First-principles data

We ran DFT-r2SCAN on Sc2RuCuGa4 (Amm2) and found that its V/N is 16.3 Å³ per atom.

When MgAuAl (Pnma) is calculated with DFT-r2SCAN, the V/N is 18.0 Å³ per atom.

When perovskite praseodymium gallate is calculated with DFT-r2SCAN, the V/N is 11.7 Å³ per atom.

In experiments on ZnS (P3m1), the volume is 19.78 Å³/atom (diffraction). We ran DFT-r2SCAN on zinc sulfide (P3m1, No. 156) and found that its V/N is 19.6 Å³ per atom.

We ran DFT-r2SCAN on Ni₁₅ZnGe₄ (P4/mmm, No. 123) and found that its V/N is 11.0 Å³ per atom.

We ran r²SCAN+U on ordered Cs₂.₇₅Li₀.₂₅MnO₄ (I4̄2m, No. 121) and found that its V/N is 21.4 Å³ per atom.

We ran r²SCAN+rVV10 on C₁₂H₉Cl₃INO (P1̄, No. 2) and found that its V/N is 12.9 Å³ per atom.

We ran DFT-r2SCAN on HoOsB₂ (Pnma, No. 62) and found that its V/N is 12.3 Å³ per atom.

When Y2Pt9Sb (P4/mmm) is calculated with DFT-r2SCAN, the V/N is 17.0 Å³ per atom.

When Sc₃IrCu₂Al₃ (P6̄2m, No. 189) is calculated with DFT-r2SCAN, the V/N is 17.0 Å³ per atom.

When CuAgAu₂ (P4/mmm, No. 123) is calculated with DFT-r2SCAN, the V/N is 16.0 Å³ per atom.

We ran DFT-r2SCAN on Ba₂Pd₃In₆ (P6̄2m, No. 189) and found that its V/N is 26.2 Å³ per atom.

When Ni₅Ga₃Si₂ (Cmcm, No. 63) is calculated with DFT-r2SCAN, the V/N is 12.3 Å³ per atom.

We ran DFT-r2SCAN on Sr₃WO₅Cl₂ (Cmcm, No. 63) and found that its V/N is 18.5 Å³ per atom.

When Zn₃B₇O₁₃F boracite is calculated with DFT-r2SCAN, the V/N is 9.1 Å³ per atom.

When AcAlNpO₆ (P312, No. 149) is calculated with DFT-r2SCAN, the V/N is 14.5 Å³ per atom.

When ZrRhSn (P6̄2m, No. 189) is calculated with DFT-r2SCAN, the V/N is 19.0 Å³ per atom.

We ran DFT-r2SCAN on Au2ZrAl (Fm-3m) and found that its V/N is 18.1 Å³ per atom.

When ordered Ba₀.₅Ca₀.₅Se (P4/nmm, No. 129) is calculated with r²SCAN+rVV10, the V/N is 31.4 Å³ per atom.

When Rb5PaSe5 (C2/m) is calculated with r²SCAN+rVV10, the V/N is 37.9 Å³ per atom.

In the lab, Mo3Pt (Pm-3n) shows a volume of 15.50 Å³/atom (diffraction). We ran DFT-r2SCAN on A15 Mo₃Pt (Pm3̄n, No. 223) and found that its V/N is 15.5 Å³ per atom.

When Y₂IrSe (R3̄m, No. 166) is calculated with DFT-r2SCAN, the V/N is 24.1 Å³ per atom.

When Cu₂MnAlTe₄ (I4̄2m, No. 121) is calculated with r²SCAN+rVV10, the V/N is 27.2 Å³ per atom.

We ran DFT-r2SCAN on Rh₃Zn₂Sb (P3̄m1, No. 164) and found that its V/N is 14.5 Å³ per atom.

We ran r²SCAN+rVV10 on Sm₂YIn₃Te₆ (C2/m, No. 12) and found that its V/N is 33.8 Å³ per atom.

We ran DFT-r2SCAN on MgZnIn (F4̄3m, No. 216) and found that its V/N is 21.6 Å³ per atom.

When CsMoF₆ (Immm, No. 71) is calculated with r²SCAN+U, the V/N is 29.5 Å³ per atom.

We ran DFT-r2SCAN on Cs₃Cd₂PaO₆ (P3̄m1, No. 164) and found that its V/N is 24.0 Å³ per atom.

We ran r²SCAN+rVV10 on C13H13Br3O3 (P-1) and found that its V/N is 10.8 Å³ per atom.

When Y₂RuPd₃Si₄ (P4̄m2, No. 115) is calculated with DFT-r2SCAN, the V/N is 16.7 Å³ per atom.

We ran r²SCAN+rVV10 on CsNaNbCl₆ (P3̄1c, No. 163) and found that its V/N is 33.4 Å³ per atom.

When Zr₂Au₃Al (Fmmm, No. 69) is calculated with DFT-r2SCAN, the V/N is 18.3 Å³ per atom.